Computed values

Compound; Space group; Case; Method; Remark; Result; expt.
ZrSF2; P4/mmm; -; DFT-PBEsol; -; "shear modulus (Hill average) 42.88 GPa; Young's modulus (Hill average) 111.8 GPa; elastic constant C11 232.3 GPa; elastic constant C12 11.07 GPa; elastic constant C13 14.49 GPa"; -
CdHgZn2S4; P3m1; -; DFT (r2SCAN); -; "lattice constant a 3.966 Å; lattice constant c 13.24 Å; density 5.266 g/cm³; mean distance to the nearest neighbour 2.408 Å; shortest distance from Zn to its first shell of neighbours 2.322 Å; longest distance from Zn to its first shell of neighbours 2.398 Å"; -
cubic Na3SbS4; -; at 0.5 GPa; HSE06@PBE; -; calculated smallest direct gap 3.113 eV; -
ordered Si0.5Ge0.3Sn0.2; R3m; -; MACE-MPA-0 (machine-learned potential); -; formation energy 0.08 eV per atom; -
B2 TiRu; Pm-3m; at 4.5 GPa; DFT (LDA); -; volume 13.6 Å³ per atom; TiRu (Pm-3m) at ambient pressure: volume = 14.47 Å³/atom (diffraction)
PtCuTe2; P4/mmm; -; DFT-PBEsol; -; formation energy -0.04 eV per atom; -
NaCuBr2; R-3m; -; DFT (r2SCAN); -; volume 22.3 Å³ per atom; -
TaNbO5; C2/m; -1% uniaxial strain along [010]; DFT-PBE; -; volume 14.0 Å³ per atom; -
rock-salt KBr; Fm-3m; -; GW (G0W0 from PBE); -; calculated band gap 7.02 eV; band gap = 7.4 eV (rock salt, mostly low-temperature values)
BaNiO3-type BaZrSe3; -; -; PET-OMat-S (machine-learned potential); -; volume 29.0 Å³ per atom; -
stannite Ag2ZnSiS4; -; -; DFT (r2SCAN); -; calculated smallest direct gap 1.788 eV; Ag2ZnSiS4 (Pc): optical gap = 3.28 eV (at an unstated temperature, by diffuse reflectance spectroscopy)
Li5Sb; R32; +1.6% biaxial strain in the (0001) plane; DFT-PBE; -; "density of states within about 0.2 eV of the Fermi level 0.408 states/eV per atom; energy relative to the unstrained cell 1.522 meV/atom; mean in-plane stress, positive in tension 0.848 GPa"; -
WSTe; R3m; at 1 GPa; vdW-DF-cx; -; hole mass (harmonic mean over directions) 0.769 m_e; -
AuSbS2; C2/m; -; DFT-PBE; -; "density 7.224 g/cm³; mean distance to the nearest neighbour 2.630 Å; lattice constant a 7.016 Å; lattice constant b 3.862 Å; lattice constant c 7.347 Å; β of the conventional cell 117.8 °"; -
SnSi2O6; C2; -1.2% biaxial strain in the (010) plane; rigid-ion Morse (force field); doubtful: it relaxed to a cell whose proportions differ from the given one's by over 8%; "energy relative to the unstrained cell 0.956 meV/atom; mean in-plane stress, positive in tension -0.871 GPa"; -
SrMg2N2; P4mm; -1% uniaxial strain along [100]; AM05; -; mean electron effective mass 0.22 electron masses; -
ordered HgS0.25Se0.5Te0.25; P3m1; -; DFT-PBEsol; -; formation energy -0.15 eV per atom; -
AlB2-type HfB2; P6/mmm; -; MS2; -; density of states within about 0.2 eV of the Fermi level 0.095 states/eV per atom; -
rhombohedral BiFeO3; -; -; DFT-PBEsol; -; largest spin moment on one atom 3.610 μB; ordered moment = 3.7 μB (perovskite, for Fe, neutron diffraction)
ordered In0.25Ga0.5Al0.25As; P-4m2; -2.4% uniaxial strain along [100]; GFN1-xTB (tight binding); without LO-TO splitting; highest zone-center phonon frequency 338 cm⁻¹; -
ordered SrHf0.5Ti0.5O3; Amm2; -3% uniaxial strain along [010]; DFT-PBE; -; "energy relative to the unstrained cell 8.797 meV/atom; uniaxial stress, positive in tension -6.891 GPa"; -
cubic perovskite CsCdF3; Pm-3m; -; SCAN; -; formation energy -2.72 eV per atom; -
Mo4FeNiB4; C2/m; -; DFT-PBEsol; -; "density 8.939 g/cm³; mean distance to the nearest neighbour 2.077 Å; lattice constant a 8.391 Å; lattice constant b 3.146 Å; lattice constant c 8.378 Å; β of the conventional cell 114.5 °"; -
β-K2SO4-type Ba2SiO4; -; -; DFT-PBEsol; -; longest distance from Ba to its first shell of neighbours 2.843 Å; -